Computed values

With PBEsol, we obtain for orthorhombic ordered Ga₀.₇₅Al₀.₂₅N (space group Amm2) (-1% [010] uniaxial strain) a unit cell dimension a of 3.157 Å, a lattice parameter b of 6.256 Å, a lattice parameter c of 8.980 Å, a density of 5.472 g/cm³, an average nearest-neighbor distance ⟨dNN⟩ of 1.914 Å and a d_min(Al–first shell) of 1.893 Å.
Calculations on rhombohedral Sb₃As (space group R-3m) with PET-OMAD-S (machine-learned potential) yield a mean atomic volume of 28 Å³ per atom.
With PBE+U, we obtain for trigonal TlZnCoF₆ (space group P-31c) a unit cell dimension a of 5.609 Å and a lattice parameter c of 9.040 Å.
With PBEsol, we obtain for trigonal ordered Si₀.₅Ge₀.₂₅Sn₀.₂₅ (space group P3m1) a N(E) within ~0.2 eV of EF of 0.120 states/eV per atom.
Calculations on rhombohedral AgBiO₂ (space group R-3m) with MACE-MPA-0 (machine-learned potential) yield a ΔHf of -0.8 eV atom⁻¹.
Calculations on YTl2GaSe4 (space group P2/m) with PBEsol yield a mean atomic volume of 26 Å³ per atom.
With optB86b-vdW+U, we obtain for tetragonal LaTiAl₂O₆ (space group I-42m) (at 1.5 gigapascals) a maximum spin magnetic moment on a single atom of 0.908 μ_B.
Calculations on ω-Ti (at 6 gigapascals) with PBEsol yield a theoretical band gap of 0.0 eV. Experimentally, Ti (P63/mmc) at ambient pressure has a band gap of 0 eV (a metal, no gap).
Calculations on monoclinic V₂FeNiS₂ (space group Pm) with PBEsol yield a net magnetization of 0.2 μB per atom.
With PBE, we obtain for orthorhombic LiGaO₂ (space group Pna2₁) (+1% isotropic strain within the (010) plane) a mean atomic volume of 11 Å³ per atom. When unstrained LiGaO2 (Pna21) is measured, the volume is 10.75 Å³/atom (diffraction).
Calculations on TiNbRu4 (space group F-43m) with MACE-MPA-0 (machine-learned potential) yield a Voigt–Reuss–Hill shear modulus of 46.26 GPa, a Hill Young's modulus EH of 130.1 GPa, an elastic tensor component C11 of 268.2 GPa, an elastic tensor component C12 of 211.2 GPa and an elastic tensor component C44 of 63.95 GPa.
Calculations on hexagonal Ni₄ZnPb (space group P-6m2) with PET-OMat-S (machine-learned potential) yield a ΔHf of 0.1 eV atom⁻¹.
Calculations on a two-dimensional crystal of Sc₂Pb₂S₅ with LAK yield an ionization potential (IP) of 6.8 eV.
Calculations on tetragonal NaMgAs (space group P4/nmm) (under uniaxial strain of +1.5% in the [001] direction, other dimensions fixed) with PBE (remark: doubtful) yield a mean electronic dielectric constant ε∞ of 8.745.
With PET-MAD-S 1.6+D3(BJ) (machine-learned potential), we obtain for cubic HfPtSi (space group F-43m) a lowest optical-branch frequency at the BZ center (negative for an imaginary mode) of 187.9 cm^-1.
Calculations on dhcp Al with PBE+SOC yield a theoretical band gap of 0.0 eV. In the lab, Al (Fm-3m) shows a band gap of 0 eV (a metal, no gap).
Calculations on stishovite (SiO₂) (space group P4₂/mnm) (+1.5% [110] uniaxial strain) with PBE0@PBE yield a theoretical direct band gap of 8.108 eV. Experimentally, unstrained SiO2 (P42/mnm) has an optical gap of 8.75 eV (single crystal, 290 K, optical absorption threshold).
With PBE, we obtain for B2 SiRu a mean atomic volume of 13 Å³ per atom.
With r²SCAN, we obtain for scheelite-type KTcO4 (space group I41/a) (remark: without LO-TO splitting) a highest Γ-point phonon frequency of 950 cm^-1.
With PBEsol, we obtain for orthorhombic ordered Zr₀.₇₅Hf₀.₂₅O₂ (space group Pmm2) (+0.75% [100] uniaxial strain) a CBM effective mass of 0.79 m_0.
Calculations on YMnCo (space group Imma) with PBEsol yield a mean atomic volume of 15 Å³ per atom.
With SCAN, we obtain for TiFe2Pd (space group P4mm) (remark: doubtful: it includes the strain energy of another functional's geometry) a ΔHf of -0.3 eV atom⁻¹.
With PBEsol, we obtain for cubic BaSeO₄ (space group F-43m) (remark: doubtful) a mh* (harmonic average over directions) of 1.901 m_0.
With revPBE, we obtain for monoclinic Pb₂LaTaO₆ (space group C2/m) a CBM effective mass of 0.38 m_0.
Calculations on trigonal Ga₅AlN₆ (space group P3m1) with WC yield a ΔHf of -0.9 eV atom⁻¹.
Calculations on a two-dimensional crystal of WSTe (biaxial strain ε∥ = +1%) with r²SCAN yield an energy relative to the unstrained structure of 2.609 meV/atom and a mean normal membrane stress (tension positive) of 1.401 N/m.
With r²SCAN, we obtain for orthorhombic Na₂FeO₄ (space group Cmcm) (-2.4% isotropic strain within the (001) plane) a maximum spin magnetic moment on a single atom of 1.298 μ_B.
Calculations on tetragonal NaLiAsPN₄ (space group I-4) (-1.5% [001] uniaxial strain) with PBEsol yield an average Poisson strain of 0.463 %.
Calculations on Ru2CuNi (space group Pmmm) (+1.5% biaxial strain in the (001) plane) with LDA (VWN) yield a N(E) within ~0.2 eV of EF of 1.144 states/eV per atom and a mean magnitude of the group velocity on the Fermi surface of 3.387 10⁵ m/s.
Calculations on simple cubic Sb (at 8 gigapascals) with r²SCAN yield a mean atomic volume of 26 Å³ per atom. Experiment gives Sb (Pm-3m) at ambient pressure a volume of 31.55 Å³/atom (diffraction).
Calculations on orthorhombic Mn₂PtPd (space group Pmmm) with PBEsol yield a unit cell dimension a of 2.756 Å, a lattice parameter b of 3.661 Å, a lattice parameter c of 5.516 Å, a density of 12.28 g/cm³, an average nearest-neighbor distance ⟨dNN⟩ of 2.672 Å and a d_min(Pt–first shell) of 2.669 Å.
With PBEsol, we obtain for HgZnSSe (space group P3m1) (-1.2% biaxial strain in the (10-10) plane) an energy relative to the unstrained structure of 1.986 meV/atom and an average in-plane stress (tensile positive) of -1.094 GPa.